- ScAl2N3 [P3m1]: r2SCANh theoretical lowest direct band-gap energy E_dir 4.237 eV
- AlN, +1.2% shear deformation between [0001] and [11̄00]: r2SCAN+D3(BJ)-ATM strain-induced change in total energy 0.575 meV per atom, shear component of the stress tensor 1.484 GPa
- RhAl [Pm3̄m], using the NiAl cell parameters: GGA-PBE (remark: without LO-TO splitting) highest optical phonon frequency at Γ 347 1/cm
- BeTeO4 [I-4]: GW (G0W0@PBE) theoretical energy band gap 5.63 eV
- C [Fd-3m]: r²SCAN electron band mass 0.38 mₑ; vs experiment: electron mass = 0.386 m_e (diamond, single crystal, conductivity, time-resolved cyclotron resonance)
- AgHgI₂ [P3m1]: PBE+SOC mean density of states in a window of roughly ±0.2 eV centred on EF 0.925 states/eV per atom, average Fermi velocity 1.616 10⁵ m/s
- TaNbCo3Ga [P-6m2]: GGA-PBE mean density of states in a window of roughly ±0.4 eV centred on EF 1.293 states/eV per atom
- Pb₂OSe [P4̄m2]: rVV10 (remark: without LO-TO splitting) highest optical phonon frequency at Γ 157 1/cm
- In₃GaH₁₂ [R3̄m]: r²SCAN incompressibility 30 GPa
- CdSnO₂ [Imma]: DFT-LDA (remark: doubtful: it includes the strain energy of another functional's geometry) enthalpy of formation -1.24 eV atom⁻¹
- NiMoP₂ [P6₃/mmc], uniaxially strained by -1.2% along [0001]: MACE-MPA-0 (machine-learned potential) lowest Γ-point phonon frequency excluding acoustic modes (imaginary reported as negative) 96.24 1/cm
- Sn2ZnO3 [Cmm2], at 3 GPa: PBE+D3(BJ) volume 15.6 Å^3/atom
- In₂AlP₂As [P3m1]: GGA-PBEsol (remark: doubtful: it includes the strain energy of another functional's geometry) enthalpy of formation -0.29 eV atom⁻¹
- SnSSe, 2D sheet: HSE06@PBE theoretical energy band gap 1.63 eV
- TiSiC2 [R3m], -0.8% uniaxial strain along [11-20]: MACE-MPA-0 (machine-learned potential) volume 11.8 Å^3/atom
- La₂YScO₆ [Amm2]: GGA-PBEsol d_max from La to its first coordination shell 2.604 Å
- InAlO₃ [R3c], biaxial ε∥ = +2%, (0001) plane: revPBE theoretical lowest direct band-gap energy E_dir 2.344 eV
- Na6TiMn2F18 [P-3m1]: r²SCAN largest single-site spin moment (m_max) 2.820 μB
- BiSbS3, sheet, +0.8% biaxial strain in its plane: DFT-LDA theoretical energy band gap 0.69 eV
- K₂PtC₂ [P3̄m1], biaxial ε∥ = +1%, (0001) plane: PET-OMat-S+D3(BJ) (machine-learned potential) strain-induced change in total energy 0.941 meV per atom, average in-plane normal stress (+ tensile, − compressive) 0.624 GPa
- FeIrNi₂ [Pmm2], uniaxially strained by +0.5% along [010]: GGA-PBE d_max from Ir to its first coordination shell 2.667 Å, avg. transverse strain εT -0.183 %
- β-K2CO3 [C2/c]: MACE-MPA-0 (machine-learned potential) volume 16.7 Å^3/atom; vs experiment: K2CO3 (P21/c): volume = 15.66 Å³/atom (diffraction)
- Hg₂SSe [P3m1], biaxial ε∥ = +1%, (0001) plane: GGA-PBEsol lattice strain perpendicular to the (0001) planes -0.891 %
- Sr₄Fe₄O₁₁ [Cmmm], uniaxially strained by -1% along [001]: r²SCAN unit-cell parameter a 7.691 Å, b lattice parameter 10.99 Å, c lattice constant 5.413 Å, crystallographic density Dx 5.442 g cm⁻³, mean nearest-neighbour distance 2.037 Å, minimum first-shell distance around Sr 2.528 Å; vs experiment: Sr4Fe4O11 (Cmmm): a = 7.702, b = 10.974, c = 5.473 Å (diffraction, on the paper's own axes)
- ε-Mn₄N: WC (remark: doubtful) mean density of states in a window of roughly ±0.2 eV centred on EF 1.009 states/eV per atom, spin polarisation of the electronic states near the Fermi level 55.86 %, largest single-site spin moment (m_max) 2.797 μB; vs experiment: ordered moment = 3.85 μB (ε, for Mn, 77 K, corner site Mn I (0,0,0), neutron diffraction)
- Rb2KCrF6 [Fm-3m]: GGA-PBEsol largest single-site spin moment (m_max) 2.791 μB
- InGaS₂, 2D sheet: r²SCAN (remark: doubtful) ionization potential (IP) 6.86 eV
- 8H-SiC [P63mc], -0.75% biaxial strain in the (0001) plane: Tersoff (force field) strain-induced change in total energy 2.181 meV per atom, average in-plane normal stress (+ tensile, − compressive) -4.567 GPa
- TaTiSi2 [Cmmm], +1.6% biaxial strain in the (010) plane: PET-OMAD-S (machine-learned potential) volume 15.2 Å^3/atom
- Mg4SnSiO8 [P2/m]: HSE06@PBE theoretical lowest direct band-gap energy E_dir 5.062 eV
- AgMn₄O₈ [R3̄m]: GGA-PBEsol volume 12.1 Å^3/atom
- ZnSnO3 [R32]: GGA-PBE theoretical lowest direct band-gap energy E_dir 1.104 eV; vs experiment: ZnSnO3 (R-3): band gap = 3.7 eV (powder, optical absorption)